GFN1-xTB (tight binding) gives a two-dimensional structure of Mo3Se5S (+1.5% biaxial strain in its plane) a strain energy of 4.322 meV atom⁻¹ and a mean in-plane 2D stress (positive = tensile) of 1.385 N/m.

PET-OMAD-S (machine-learned potential) predicts that ordered Sn0.125Si0.875C in No. 156 (remark: without LO-TO splitting) has a highest Γ-point phonon frequency of 894 cm^-1.

r2SCAN predicts that ordered Hf0.5Ti0.5Si in No. 47 has a DOS within ~0.2 eV of EF of 0.455 states/eV per atom and a ⟨vF⟩ of 4.866 10⁵ m/s.

HSE06@PBE gives ordered Ga0.5Al0.5N in No. 156 (-1.5% biaxial strain in the (0001) plane) a theoretical energy band gap of 4.30 eV.

PBEsol predicts that AlSc5N6 in No. 164 has an a-axis lattice constant of 3.118 Å, a unit-cell parameter c of 15.21 Å, a crystal density of 4.355 g/cc and an average nearest-neighbour interatomic distance of 2.194 Å.

PBEsol gives NbOTe in No. 31 an a-axis lattice constant of 3.531 Å, a unit-cell edge length b of 5.366 Å, a unit-cell parameter c of 5.583 Å, a crystal density of 7.426 g/cc, an average nearest-neighbour interatomic distance of 2.288 Å and a shortest O–neighbor distance in the first coordination shell of 2.038 Å.

PBE predicts that TaSrSbO6 in No. 216 (on the lattice of CaTaSbO6) has a me* of 0.36 m₀.

Experimentally, Zn3P2O8 (C2/c) has a volume of 12.80 Å³/atom (diffraction). MACE-MPA-0 (machine-learned potential) predicts that Zn3P2O8 in No. 15 has a volume of 13.8 A^3/atom.

Tersoff (force field) predicts that ordered Si0.5Ge0.5 in No. 8 (+1.6% biaxial strain in the (010) plane, other dimensions held) has a frequency of the lowest Γ-point optical mode (negative values denote imaginary frequencies) of 142.9 cm^-1.

PBEsol predicts that ordered PbHf0.5Ti0.5O3 in No. 225 (+2.25% biaxial strain in the (001) plane, other dimensions held) has a strain energy of 15.97 meV atom⁻¹ and an average in-plane stress (tensile positive) of 8.698 GPa.

PET-OMAD-S+D3(BJ) (machine-learned potential) gives ordered MoS0.5Se1.5 in No. 156 (-1% biaxial strain in the (0001) plane) a strain energy of 2.812 meV atom⁻¹ and an average in-plane stress (tensile positive) of -2.561 GPa.

GFN1-xTB (tight binding) gives VTi4CN4 in No. 71 (+0.8% biaxial strain in the (001) plane) a strain energy of 1.568 meV atom⁻¹ and an average in-plane stress (tensile positive) of 3.426 GPa.

vdW-DF-cx predicts that VNbN2 in No. 40 (remark: doubtful: it includes the strain energy of another functional's geometry) has a relative energy E_rel (reference: P-6m2 ordering) of -19.92 meV atom⁻¹.

PBE gives ordered Si2.5Ge0.5Sb4 in No. 9 a crystal density of 4.583 g/cc, an average nearest-neighbour interatomic distance of 2.646 Å, an a-axis lattice constant of 11.17 Å, a unit-cell edge length b of 19.40 Å, a unit-cell parameter c of 7.943 Å and a conventional unit-cell parameter β of 90.24 degrees.

MACE-MPA-0 (machine-learned potential) predicts that MgAgSb in F-43m (-1.2% biaxial strain in the (001) plane) has a strain energy of 0.927 meV atom⁻¹ and an average in-plane stress (tensile positive) of -0.519 GPa.

PBE predicts that ordered In0.25Ga0.75N in No. 6 (-1% uniaxial strain along [010]) (remark: doubtful) has an average ε∞ of 7.604 and a long-wavelength refractive index n∞ averaged over polarisation directions of 2.757.